{"compound": "C10H12As2O8S2", "space_group": "P-1, triclinic", "method": "rVV10", "volume [Å³ per atom]": 10.6}
{"compound": "InMo", "space_group": "P4/nmm, tetragonal", "method": "revTPSS", "density of states within about 0.2 eV of the Fermi level [states/eV per atom]": 0.492}
{"compound": "Ti2Ga", "space_group": "Cmcm, orthorhombic", "system": "sheared by +3% between the [001] and [100] axes", "method": "PBEsol", "energy relative to the unstrained cell [meV/atom]": 3.760, "shear stress [GPa]": 2.475}
{"compound": "FeCo3N", "space_group": "Pm-3m, cubic", "method": "HSE06", "net moment [μB per atom]": 1.60}
{"compound": "ZnSiCl6", "space_group": "R-3, rhombohedral", "system": "in the unit cell of CdSiCl6", "method": "HSE06", "computed smallest direct gap [eV]": 3.364}
{"compound": "TiMoMn4", "space_group": "F-43m, cubic", "method": "r2SCAN", "remark": "doubtful: the average over energy may be far from the value at the Fermi level itself, and can even change the other way", "density of states within about 0.2 eV of the Fermi level [states/eV per atom]": 1.456}
{"compound": "NO2", "space_group": "P-1", "system": "at 4.5 GPa", "method": "RS-DDH", "computed smallest direct gap [eV]": 5.688}
{"compound": "Cd2Mg3Te5", "space_group": "I-4m2, tetragonal", "method": "PET-OMat-S (machine-learned potential)", "energy of formation [eV per atom]": -0.71}
{"compound": "ScGe2BiTe5", "space_group": "P3m1, trigonal", "system": "(0001) biaxial strain, ε = -2%", "method": "GW (G0W0@PBEsol)", "computed band gap [eV]": 0.73}
{"compound": "C12H14Cl4N4O2Pt", "space_group": "P-1, triclinic", "method": "HSE06+D3(BJ)", "computed smallest direct gap [eV]": 2.757}
{"compound": "LiTaSe2", "space_group": "P63/mmc, hexagonal", "system": "in the unit cell of LiTaS2", "method": "PBEsol", "lowest optical phonon at the zone centre (negative if imaginary) [cm⁻¹]": 58.57}
{"compound": "Mg2Ge2NSb3", "space_group": "C2, monoclinic", "method": "r2SCAN", "volume [Å³ per atom]": 24.7}
{"compound": "V2WRe2", "space_group": "R-3m, rhombohedral", "method": "r2SCAN+rVV10", "volume [Å³ per atom]": 14.2}
{"compound": "SrPbMo2O8", "space_group": "I-4", "system": "on the lattice of CaPbMo2O8", "method": "HSE06", "mean distance to the nearest neighbour [Å]": 1.893, "mean distance from the Sr site to its 8 nearest neighbours [Å]": 2.563}
{"compound": "W2Fe3Si", "space_group": "P63/mmc, hexagonal", "system": "parallel spin configuration", "method": "PBEsol", "volume [Å³ per atom]": 12.0}
{"compound": "PdFe", "space_group": "Pm-3m, cubic", "method": "LDA", "remark": "not the ground state; without LO-TO splitting", "top optical phonon [cm⁻¹]": 192}
{"compound": "Ta7Pd", "space_group": "Pm-3, cubic", "method": "LDA", "density of states within about 0.2 eV of the Fermi level [states/eV per atom]": 1.176}
{"compound": "LiTlO", "space_group": "C2/m, monoclinic", "method": "HSE06+D3", "shortest distance from Tl to another atom [Å]": 2.469}
{"compound": "Pt4GeTe5", "space_group": "R-3m, rhombohedral", "system": "+2.4% biaxial strain in (11-20), no Poisson relaxation", "method": "HISS", "density of states within about 0.2 eV of the Fermi level [states/eV per atom]": 0.393}
{"compound": "KLiZn3O4", "space_group": "Cm, monoclinic", "system": "(001) biaxial strain, ε = +0.5%", "method": "r2SCAN", "volume [Å³ per atom]": 12.3}
{"compound": "Ca4Zn2N2AsP", "space_group": "Pm, monoclinic", "method": "r2SCAN", "mean electron mass [electron masses]": 0.73}
{"compound": "PbHg4S5", "space_group": "I-4m2", "method": "SCAN", "remark": "doubtful: it includes the strain energy of another functional's geometry", "energy of formation [eV per atom]": -0.19}
{"compound": "CS2", "space_group": "Pa-3", "system": "at 2 GPa", "method": "PET-OMat-S+D3(BJ) (machine-learned potential)", "volume [Å³ per atom]": 22.3}
{"compound": "Mg2Hf2SbAs", "space_group": "Cmcm", "method": "r2SCAN+D3(BJ)-ATM", "density of states within about 0.4 eV of the Fermi level [states/eV per atom]": 0.398}
{"compound": "Cs2InBiBr6", "space_group": "Fm-3m, cubic", "method": "HSE06", "computed smallest direct gap [eV]": 1.346, "hole mass (harmonic mean over directions) [m_e]": 0.111}
{"compound": "NbNi3", "space_group": "P63/mmc", "method": "SOGGA11", "density of states within about 0.2 eV of the Fermi level [states/eV per atom]": 0.624, "energy relative to the I4/mmm structure [meV/atom]": 10.55}
{"compound": "O'3-sodium nickel oxide", "space_group": "C2/m, monoclinic", "system": "(001) biaxial strain, ε = +1.5%", "method": "PBEsol", "volume [Å³ per atom]": 10.0, "lab value": "unstrained NaNiO2 (C2/m): volume = 9.98 Å³/atom (diffraction)"}
{"compound": "CrIrGa", "space_group": "P3m1, trigonal", "method": "PBEsol", "remark": "doubtful", "transverse speed of sound in a polycrystal [km/s]": 2.245, "elastic Debye temperature [K]": 317.4}
{"compound": "Ce2Ru2Al2C", "space_group": "C2/m, monoclinic", "system": "uniaxial strain ε = -0.5% along [100]", "method": "PBEsol", "volume [Å³ per atom]": 18.2}
{"compound": "Cd2LaPt", "space_group": "Cmcm, orthorhombic", "method": "r2SCAN", "density [g/cm³]": 9.942, "mean distance to the nearest neighbour [Å]": 2.882, "lattice constant a [Å]": 4.303, "lattice constant b [Å]": 10.11, "lattice constant c [Å]": 8.580, "mean distance from the Cd site to its 12 nearest neighbours [Å]": 3.222}
{"compound": "TiTaNiGa5", "space_group": "P4/mmm, tetragonal", "method": "HSE12", "net moment [μB per atom]": 0.39}
{"compound": "hexagonal zirconium monoxide", "system": "under 20 GPa pressure", "method": "r2SCAN", "volume [Å³ per atom]": 11.9, "lab value": "ZrO (Fm-3m) at ambient pressure: volume = 12.33 Å³/atom (diffraction)"}